First-principles data

| Compound | Space group | System | measured | Functional | Average volume per atom [Å3/atom] |
|---|---|---|---|---|---|
| Cu₁₆In₇SbO₃₂ | C2, No. 5 | - | - | DFT (r2SCAN) | 10.3 |
| Mg16S15Cl | I-43m | - | - | r2SCANh | 22.9 |
| Ba₂₄Ge₇O₃₆(PO₄) | I4̄m2, No. 119 | - | - | r2SCANh | 17.2 |
| Zn₂SiSe₄ | I4̄, No. 82 | - | - | DFT (r2SCAN) | 23.3 |
| Hf₂TiSi₂ | P4/mbm, No. 127 | - | - | DFT (r2SCAN) | 17.2 |
| pyrite-type MgSe₂ | - | - | - | hybrid DFT (HSE06) | 22.5 |
| NaBa₃BiO₆ | R3̄c, No. 167 | - | - | DFT (r2SCAN) | 17.3 |
| Li₂Pb₂S₃ | C2/m, No. 12 | - | - | HSE06+D3 | 20.9 |
| Li₂Co₃NbO₈ | P6₃mc, No. 186 | - | - | r2SCAN+rVV10 | 9.2 |
| Ca₂Ir₃O₈ | R3̄m, No. 166 | - | - | DFT (r2SCAN) | 13.0 |
| MgCoAl₄ | Cmcm, No. 63 | - | - | DFT (r2SCAN) | 15.5 |
| Ca₂₃Zr₄VO₃₂ | Cmmm, No. 65 | - | - | r2SCAN0 | 14.2 |
| TiRhSi | Pnma, No. 62 | - | - | DFT (r2SCAN) | 14.3 |
| Ti₁₅WS₃₂ | R3̄m, No. 166 | - | - | DFT (r2SCAN) | 19.6 |
| ruthenium diselenide | Pnnm, No. 58 | - | RuSe2 (Pa-3): volume = 17.42 Å³/atom (diffraction) | DFT (r2SCAN) | 18.4 |
| K3SmCl6 | R3 | - | - | r2SCAN+rVV10 | 32.5 |
| WO3 | P21/c | - | WO3 (P4/nmm): volume = 13.83 Å³/atom (diffraction) | DFT (r2SCAN) | 13.3 |
| Ti2CdN | P63/mmc | - | - | DFT (r2SCAN) | 14.2 |
| niobium dioxide | I4₁/a, No. 88 | spin-restricted | - | DFT (r2SCAN) | 11.7 |
| Ag2AsSe3 | Imm2 | - | - | r2SCAN+rVV10 | 25.2 |
| Ti₃GeN | Cmcm, No. 63 | - | - | r2SCAN+rVV10 | 13.3 |
| YThMn₄Ge₄ | P4/mmm, No. 123 | - | - | DFT (r2SCAN) | 18.5 |
| Ni₄Ta₂O₉ | Pbcn, No. 60 | - | - | DFT (r2SCAN) | 10.5 |
| MAX-phase Zr₂InN | - | - | - | DFT-PBEsol | 17.0 |